DFT results

Crystal; Symmetry; Case; Functional; Remark; Result; measured
Ge4SSeTe2; -; isolated sheet, +3% in-plane biaxial strain; HSE06@PBE; -; CBM depth below vacuum 3.68 eV; -
AlSb; Pmmn; under biaxial strain of -1.6% in the (100) plane; SevenNet-0 (machine-learned potential); doubtful; atomic volume 23.4 Å³/atom; unstrained AlSb (F-43m): volume 28.86 Å³/atom (diffraction)